Simulation summary

With r2SCAN, we obtain for Cr1 Pd6 Te2 (I-4m2, tetragonal) a volume per atom of 19 Å3/atom.
Calculations on Ge1 Ir4 (Cmmm, orthorhombic) with r2SCAN yield a ρ<sub>calc</sub> of 18.26 g/cc, a decomposition energy (negative if stable) of 298 meV atom⁻¹, a cohesive energy of the solid of 6.31 eV atom⁻¹ and a density of states at the Fermi energy of 0.90 per eV per atom.
With r2SCAN, we obtain for Sn1 Te1 Tm2 (I4<sub>1</sub>/amd, tetragonal) a formation energy of the most stable exchange antisite pair of 0.29 eV.
With PBEsol, we obtain for DyCuPb (P63mc) a ΔE<sub>f</sub> of -0.4 eV atom⁻¹.
Calculations on Ge1 Pd2 Zr1 (P6<sub>3</sub>/mmc, hexagonal) (slab: large) with r2SCAN yield an E<sub>ads</sub>(H) from r2SCAN of -0.72 eV.
Calculations on Cr1 Cu1 O6 Te1 (P312, trigonal) with r²SCAN+U yield a ΔE<sub>f</sub> of -1.3 eV atom⁻¹.
Calculations on Pd20 Te7 (R-3, rhombohedral) with r²SCAN+rVV10 yield a volume per atom of 17 Å3/atom.
Calculations on N6 Ti5 Zn1 (C2/m, monoclinic) with r2SCAN yield a volume per atom of 10 Å3/atom.
With HSE06, we obtain for β-strontium orthosilicate a calculated band gap E<sub>g</sub> of 6.4 eV.
With an estimate of Ce³⁺'s light (PBEsol ΔSCF and a learned potential's force constants, scaled to measurement), we obtain for Ba1 N2 Si1 (Cmce, orthorhombic) a predicted energy of the 5d–4f luminescence of Ce³⁺ of 2.98 eV.
Calculations on O6 Ta1 Ti2 (P4<sub>2</sub>/mnm, tetragonal) with r2SCAN (remark: the magnetic order is undecided) yield a magnetic moment of 0.1 μB/atom.
Calculations on a (111) slab of strontium thiocyanate (Sr(SCN)<sub>2</sub>) (C2/c, monoclinic) with r2SCAN yield an E<sub>surf</sub> of 0.2 J m⁻².
Calculations on the (150) surface of W7Mo5 (Cmmm) with r2SCAN yield an E<sub>surf</sub> of 3.6 J m⁻².
Calculations on Ca7 Mo8 Ni1 O32 (P1, triclinic) with r²SCANh (remark: the magnetic order is undecided) yield a magnetic moment of 0.0 μB/atom.
With r²SCANh, we obtain for As8 O32 Sn1 Sr3 Zr4 (Cm, monoclinic) a ρ<sub>calc</sub> of 4.20 g/cc and a decomposition energy (negative if stable) of 47 meV atom⁻¹.
With r²SCAN+rVV10, we obtain for Eu2MgZn (P4/mmm) a magnetic moment of 0.0 μB/atom.
With PBEsol, we obtain for Cu1 Ni2 Y6 (Immm, orthorhombic) a volume per atom of 23 Å3/atom.
Calculations on the (10-11) surface of MgNbN2 (P63/mmc) with r2SCAN yield an E<sub>surf</sub> of 2.1 J m⁻².
With HSE06+D3, we obtain for Cd4SeS3 (Pmn21) a calculated band gap E<sub>g</sub> of 2.1 eV.
Calculations on Sr3Ga2O6 (R3c) with HSEsol yield a volume per atom of 16 Å3/atom.
With r²SCAN+rVV10, we obtain for Na1 Nb1 Se2 (P6<sub>3</sub>/mmc, hexagonal) a ρ<sub>calc</sub> of 5.64 g/cc, a decomposition energy (negative if stable) of -41 meV atom⁻¹ and a cohesive energy of the solid of 4.53 eV atom⁻¹.
With r2SCAN, we obtain for MgPdZn2 (I4/mmm) an elastic shear modulus of 44 GPa and a modulus of elasticity of 115 GPa.
Calculations on Nb1 Pd1 Si1(112) (Pnma, orthorhombic) with LDA yield a WF of 4.9 eV.
Experimentally, B2O3 (P3121) has a formation enthalpy of -1273.6 kJ/mol, or -2.64 eV/atom (B2O3-I (hexagonal)). Calculations on α-B2O3 (P3121) with r2SCAN yield a ΔE<sub>f</sub> of -2.5 eV atom⁻¹.
Calculations on the (0001) surface of InGaSeS (P-3m1) with r²SCAN+rVV10 yield an ionization potential (IP) of 5.8 eV.
Calculations on C1 Hg4 N3 Ti8 (P-3m1, trigonal) with r2SCAN yield a ρ<sub>calc</sub> of 8.99 g/cc, a decomposition energy (negative if stable) of 1 meV atom⁻¹, a cohesive energy of the solid of 4.85 eV atom⁻¹ and a density of states at the Fermi energy of 0.47 per eV per atom.
With r2SCAN, we obtain for Cl3 La3 Si1 (I4<sub>1</sub>32, cubic) a ΔE<sub>f</sub> of -2.0 eV atom⁻¹.
With r²SCAN+rVV10, we obtain for a neutral vacant sulfur site in Ba1 Cd1 S2 (Pnma, orthorhombic) a vacancy-induced change in total magnetic moment of 0.00 Bohr magnetons.
With r2SCAN, we obtain for Au1 K3 Te1 (Cmcm, orthorhombic) an elastic shear modulus of 7 GPa and a modulus of elasticity of 19 GPa.
Calculations on Au1 Sc2 Zn16(11-20) (R3m, rhombohedral) with r2SCAN yield an E<sub>surf</sub> of 1.2 J m⁻².
Calculations on Nb1 P1 Sc1 (Pnma, orthorhombic) with r2SCAN yield a ΔE<sub>f</sub> of -1.2 eV atom⁻¹.
With the study of doping limits (r²SCAN+rVV10, against HSE06's band edges), we obtain for stannite Cu<sub>2</sub>CdSiTe<sub>4</sub> (I-42m, tetragonal) an n-type doping limit below the conduction band minimum of 0.77 eV, an E<sub>F</sub> − E<sub>V</sub> at the p-type doping limit of -0.09 eV and a larger of the doping-limit offsets E<sub>C</sub> − E<sub>lim</sub>(n) and E<sub>lim</sub>(p) − E<sub>V</sub> of 0.77 eV.